{"compound": "monoclinic AuCu₂Sn₄", "space_group": "C2/m", "method": "optPBE-vdW", "density of states within about 0.2 eV of the Fermi level [states/eV per atom]": 0.375}
{"compound": "triclinic GaS₂", "space_group": "P1̄", "method": "DSH", "computed smallest direct gap [eV]": 2.766}
{"compound": "trigonal Au₂LiP₂Yb", "space_group": "P3̄m1", "method": "HSE06 hybrid DFT", "volume [Å³ per atom]": 19.0}
{"compound": "hexagonal AuCuFe₂O₄", "space_group": "P6̄m2", "method": "r2SCAN meta-GGA", "energy of formation [eV per atom]": -1.14}
{"compound": "orthorhombic Sn₃Ta₂Ti₃Zr", "space_group": "Amm2", "method": "HISS", "volume [Å³ per atom]": 19.1}
{"compound": "W3Ru2", "space_group": "R-3m", "method": "HISS", "density of states within about 0.2 eV of the Fermi level [states/eV per atom]": 0.490}
{"compound": "trigonal S₂Se₄VZr₂", "space_group": "P3m1", "method": "mBEEF", "computed band gap [eV]": 0.00}
{"compound": "cubic AlMg₃Pd₄", "space_group": "Im3̄m", "method": "mBEEF", "density of states within about 0.4 eV of the Fermi level [states/eV per atom]": 0.348}
{"compound": "monoclinic BiGeS₂ScY₃", "space_group": "Pm", "method": "HSE06 hybrid DFT", "density of states within about 0.2 eV of the Fermi level [states/eV per atom]": 0.245}
{"compound": "rhombohedral lithium thioantimonite (Li₃SbS₃)", "space_group": "R3̄", "system": "(0001) biaxial strain, ε = +1%", "method": "r2SCAN meta-GGA", "mean electron mass [electron masses]": 0.94}
{"compound": "tetragonal CuMg₂Ru", "space_group": "P4/mmm", "system": "(110) biaxial strain, ε = +3%", "method": "DFT (PBEsol)", "density of states within about 0.2 eV of the Fermi level [states/eV per atom]": 0.474, "mean Fermi velocity [10⁵ m/s]": 4.267, "energy relative to the unstrained cell [meV/atom]": 14.31, "mean in-plane stress, positive in tension [GPa]": 5.169}
{"compound": "EuSe2", "space_group": "P4/nmm", "method": "DFT (PBEsol)", "density of states within about 0.2 eV of the Fermi level [states/eV per atom]": 1.704, "spin polarisation near the Fermi level [%]": 89.81, "largest spin moment on one atom [μB]": 6.326}
{"compound": "cubic Br₃TlYb", "space_group": "Pm3̄m", "method": "HSE06 hybrid DFT", "Poisson's ratio (Hill average)": 0.294}
{"compound": "orthorhombic PtRu", "space_group": "Pmma", "method": "DFT (PBEsol)", "volume [Å³ per atom]": 14.2}
{"compound": "Heusler NbCo2Al", "space_group": "Fm-3m", "system": "-1.5% uniaxial strain along [001], other dimensions held", "measured": "unstrained NbCo2Al (Fm-3m): ordered moment 0.67 μB (for Co)", "method": "LDA+SOC", "density of states within about 0.2 eV of the Fermi level [states/eV per atom]": 0.798, "largest spin moment on one atom [μB]": 0.787, "largest orbital moment on one atom, in size [μB]": 0.029}
{"compound": "rhombohedral AlInO₃", "space_group": "R3c", "system": "-3% (101̄0) biaxial strain, out-of-plane dimension fixed", "method": "MACE-MPA-0+D3(BJ) (machine-learned potential)", "energy relative to the unstrained cell [meV/atom]": 23.78, "mean in-plane stress, positive in tension [GPa]": -13.10}
{"compound": "CuTePSe", "space_group": "R3m", "method": "HSE06 hybrid DFT", "computed smallest direct gap [eV]": 0.271}
{"compound": "monoclinic CdGeRb₄SnZn", "space_group": "Cm", "method": "MACE-MPA-0 (machine-learned potential)", "volume [Å³ per atom]": 39.3}
{"compound": "trigonal F₆In₂Zr", "space_group": "P3̄1m", "system": "pressure: 3 GPa", "method": "r2SCAN+rVV10", "lattice constant a [Å]": 6.588, "lattice constant c [Å]": 4.041, "density [g/cm³]": 4.755, "mean distance to the nearest neighbour [Å]": 2.164, "mean distance from the F site to its first shell of neighbours [Å]": 2.022}
{"compound": "trigonal SSe₅VZr₂", "space_group": "P3m1", "method": "sX-LDA", "computed band gap [eV]": 0.00}
{"compound": "CsCl-type RuTi", "system": "+2.25% shear, axes [110] and [001]", "method": "DFT (PBEsol)", "density of states within about 0.2 eV of the Fermi level [states/eV per atom]": 0.253, "mean Fermi velocity [10⁵ m/s]": 7.297, "energy relative to the unstrained cell [meV/atom]": 2.002, "shear stress [GPa]": 2.067}
{"compound": "monoclinic C₂₈H₁₀F₈Se₄", "space_group": "P2₁/c", "method": "r2SCAN+D3(BJ)", "remark": "doubtful", "hole mass (harmonic mean over directions) [m_e]": 1.991}
{"compound": "triclinic AuBr₃FFe", "space_group": "P1", "method": "r2SCANh", "computed band gap [eV]": 1.87}
{"compound": "CsTiI3", "space_group": "P63/mmc", "system": "-1% biaxial strain in the (10-10) plane", "method": "HSE06 hybrid DFT", "net moment [μB per atom]": 0.40}
{"compound": "rhombohedral COSe", "space_group": "R3m", "method": "LC-ωPBE", "computed band gap [eV]": 10.60}
{"compound": "orthorhombic Hg₂STe₃Zn₂", "space_group": "Pmmm", "system": "keeping the Hg₂Sn₂STe₃ lattice", "method": "DFT-LDA", "density of states within about 0.2 eV of the Fermi level [states/eV per atom]": 0.418}
{"compound": "orthorhombic NbW", "space_group": "Amm2", "system": "under uniaxial strain of -0.8% in the [001] direction", "method": "r2SCAN meta-GGA", "longest distance from Nb to its first shell of neighbours [Å]": 3.285, "mean transverse strain [%]": 0.325}
{"compound": "monoclinic CsNa₂OSe₃Ta", "space_group": "Cm", "system": "pressure: 3 GPa", "method": "DFT (PBEsol)", "volume [Å³ per atom]": 24.9}
{"compound": "cubic CoNi₃Se₄", "space_group": "P4̄3m", "method": "DFT-LDA", "volume [Å³ per atom]": 16.9}
{"compound": "MgV2O6", "space_group": "C2/m", "measured": "formation enthalpy -2208.3 kJ/mol (298 K)", "method": "RPA@r2SCAN", "energy of formation [eV per atom]": -2.51}
{"compound": "monoclinic strontium nitride (Sr₃N₂)", "space_group": "C2/m", "system": "under uniaxial strain of +3% in the [100] direction", "method": "r2SCAN-L", "computed band gap [eV]": 0.77}
{"compound": "triclinic ordered GaSe₀.₂₅S₀.₇₅", "space_group": "P1", "method": "rev-vdW-DF2", "volume [Å³ per atom]": 22.7}